We ran PBEsol on orthorhombic Ge2 N3 Na1 [Cmc2<sub>1</sub>, No. 36] and found that its unit-cell parameter a is 9.886 angstrom, its unit-cell edge length b is 5.790 angstrom, its cell parameter along the c axis is 5.131 angstrom, its ρ is 4.756 g/cm³, its average nearest-neighbor distance is 1.915 angstrom and its mean nearest-neighbour (NN) distance of sodium for a coordination number of 4 is 2.415 angstrom. Measurements on it find a = 9.866, b = 5.783, c = 5.122 Å (powder, time-of-flight neutron diffraction, on the paper's own axes).
When a Nb<sub>Ti</sub> center in orthorhombic B1 Ti1 [Pnma, No. 62] (1 in 16) is calculated with r2SCAN, the unit-cell parameter a is 6.110 angstrom, the unit-cell edge length b is 3.052 angstrom, the cell parameter along the c axis is 4.568 angstrom, the ⟨d<sub>NN</sub>⟩ (dopant site, 7-fold coordination) is 2.403 angstrom and the atomic volume change ΔΩ/Ω<sub>0</sub> is 0.523 %.